formula, space group, case, experiment, theory, remark, result
Ta, "Im-3m, #229", at 10 GPa, Ta (Im-3m) at ambient pressure: volume 18.06 Å³/atom (diffraction), PET-OMAD-S (machine-learned potential), -, V/N 16.8 Å^3/atom
AgCuIn4, I422, +2% uniaxial strain along [001], -, DFT (PBEsol), without LO-TO splitting, highest optical phonon frequency at Γ 177 cm-1
SbPbS2, P63/mmc, -, -, DFT (PBEsol), -, V/N 26.3 Å^3/atom
BaAuInAs2, "P3m1, #156", -, -, DFT (PBEsol), -, V/N 27.1 Å^3/atom
Zn6S2Se3Te, "Cm, #8", -3.6% uniaxial strain along [010], -, DFT (PBEsol), -, V/N 21.8 Å^3/atom
PtAgCuIn, Pmmm, -, -, WC, -, V/N 15.8 Å^3/atom
Mo5B6, "Cmmm, #65", +1% biaxial strain in the (010) plane, -, DFT (PBEsol), -, N(E) within ~0.4 eV of EF 0.411 states/eV per atom; strain-induced change in total energy 3.716 meV per atom; half-trace of the in-plane stress tensor (compression negative) 5.945 GPa
zinc-blende GaSb, F-43m, +1.5% biaxial strain in the (001) plane, -, MACE-MPA-0 (machine-learned potential), -, lowest optical-branch frequency at the BZ center (negative for an imaginary mode) 195.0 cm-1